First-principles data

We ran HSE06 on monoclinic Zr$_5$Pd$_5$Cu$_2$Au$_8$ [No. 13] and found that its calculated band gap is 0.0 eV.

We ran r2SCAN on monoclinic NaBa$_4$SiS$_4$ [No. 5] and found that its calculated band gap is 1.1 eV.

When ReSi [P213] is calculated with HSE06, the calculated band gap is 0.0 eV. Experiment gives it a band gap of 0 eV (FeSi type, a metal, no gap).

We ran HSE06 on Li2ZnSnS4 [Pmn21] and found that its calculated band gap is 3.0 eV. Experimentally, Li2ZnSnS4 (Pc) has a band gap of 2.87 eV (powder, diffuse reflectance).

We ran HSE06 on orthorhombic Hf$_3$Ge$_2$As$_4$ [No. 62] and found that its calculated band gap is 0.0 eV.

We ran HSE06 on alumotantite (aluminium tantalate) and found that its calculated band gap is 5.0 eV.

We ran HSE06 on orthorhombic LaTmP$_2$S$_2$ [No. 62] (remark: 4f levels left out) and found that its calculated band gap is 0.8 eV.

We ran HSE06 on monoclinic Sr$_{10}$As$_2$S$_7$ [No. 14] and found that its calculated band gap is 1.8 eV.

We ran r2SCAN on InTi8Sn7F48 [Cmmm] and found that its calculated band gap is 1.1 eV.

We ran r2SCAN on monoclinic Fe$_4$Ir$_3$Al [No. 11] and found that its calculated band gap is 0.0 eV.

We ran HSEsol on CaFe2O4-type magnesium aluminum oxide and found that its calculated band gap is 7.3 eV.

When orthorhombic Mg$_2$Zn$_7$InSbTeO$_{16}$ [No. 20] is calculated with HSE06, the calculated band gap is 3.1 eV.

We ran HSE06 on orthorhombic Mg$_2$CdTeSe$_2$ [No. 36] and found that its calculated band gap is 2.8 eV.

We ran GW (G₀W₀@r2SCAN) on trigonal indium(II) selenide [No. 164] (start: r²SCAN) and found that its calculated band gap is 1.3 eV. Measurements on InSe (γ, R3m) find a band gap of 1.29 eV.

We ran G0W0 with spin-orbit coupling on HgZn2Te3 [Cc] and found that its calculated band gap is 1.3 eV.

We ran r2SCAN+rVV10 on hexagonal Nb$_4$Mo$_{10}$P$_7$S$_{14}$ [No. 173] and found that its calculated band gap is 0.0 eV.

When cubic strontium disulfide [No. 205] is calculated with HSE06, the calculated band gap is 3.6 eV. Experimentally, SrS2 (C2/c) has a band gap of 2.47 eV (nanostructure, diffuse reflectance).

We ran HSE06 on Rh2(TeO3)3 [P63/m] and found that its calculated band gap is 3.3 eV.

We ran r2SCANh on triclinic CuMg$_{31}$Ti$_7$TaN$_{32}$ [No. 1] and found that its calculated band gap is 1.6 eV.

When monoclinic K$_3$ScBr$_6$ [No. 15] is calculated with HSE06, the calculated band gap is 4.8 eV.

We ran HSE06 on rhombohedral LuPuO$_4$ [No. 166] and found that its calculated band gap is 2.6 eV.

We ran HSE06 on Na5Ca7Co4N12 [Pm] and found that its calculated band gap is 1.3 eV.

We ran r2SCAN on monoclinic Mg$_2$WMoN$_4$ [No. 6] and found that its calculated band gap is 0.0 eV.

When orthorhombic InAlP$_2$ [No. 26] is calculated with r2SCAN, the calculated band gap is 1.8 eV. In the lab, Al0.5In0.5P (alloy, F-43m) shows a smallest direct gap of 2.69 eV (film, 5 K).